Comparing methods with experiment: lattice constant a

LaRu2Ge2 (I4/mmm): calculated: GGA-PBEsol 4.27 Å; r²SCAN 4.308 Å; GGA-PBE 4.326 Å | experiment: 4.288 Å (CeAl2Ga2 type)
L12 Pt3In (Pm-3m): calculated: GGA-PBE 4.049 Å; LDA 3.973 Å; r²SCAN 4.014 Å; GGA-PBEsol 3.993 Å | experiment: 3.99 Å (Cu3Au type)
CeAu4Zn2 (I4/mmm): calculated: GGA-PBEsol 6.905 Å | experiment: 6.996 Å (single crystal, single-crystal X-ray diffraction)
RbVBr3 (P63/mmc): calculated: r²SCAN 7.454 Å; GGA-PBE 7.551 Å | experiment: 7.408 Å (diffraction)
tetragonal ZnP2: calculated: GGA-PBEsol 5.027 Å | experiment: 5.07 Å (tetragonal); 5.073 Å (quoted from Bodnar et al.)
SrBiS2F (P4/nmm): calculated: PBE+D3(BJ) 4.022 Å; r2SCAN+D3(BJ) 4.028 Å | experiment: 4.084 Å (tetragonal LaOBiS2-type, powder XRD); 4.079 Å (300 K, diffraction)
Bi2Te2Se (R-3m): calculated: PBE+D3(BJ) 4.298 Å | experiment: 4.28 Å
chalcopyrite AgInSe2 (I-42d): calculated: LDA 5.986 Å; GGA-PBEsol 6.063 Å; PBE0 6.164 Å; GGA-PBE 6.195 Å; r²SCAN 6.151 Å | experiment: 6.102 Å (chalcopyrite, 298 K)
Pr4Mn2As5 (P-3m1): calculated: GGA-PBE 4.257 Å | experiment: 4.253 Å (single crystal, 295 K, single-crystal X-ray diffraction); 4.246 Å (powder X-ray diffraction)
IrF3 (R-3c): calculated: GGA-PBEsol 4.939 Å; r²SCAN 4.941 Å; HSE 5.016 Å | experiment: 4.93 Å (diffraction); 4.94 Å (VF3 type)
Bi2Te3 (R-3m): calculated: r²SCAN 4.437 Å; PBE+D3(BJ) 4.386 Å | experiment: 4.385 Å (tellurobismuthite); 4.383 Å (hexagonal); 4.383 Å (rhombohedral alpha, hexagonal setting)
layered antiperovskite Li7O2Br3 (I4/mmm): calculated: GGA-PBEsol 3.914 Å; r²SCAN 3.931 Å; HSE 3.921 Å | experiment: 4.035 Å (diffraction)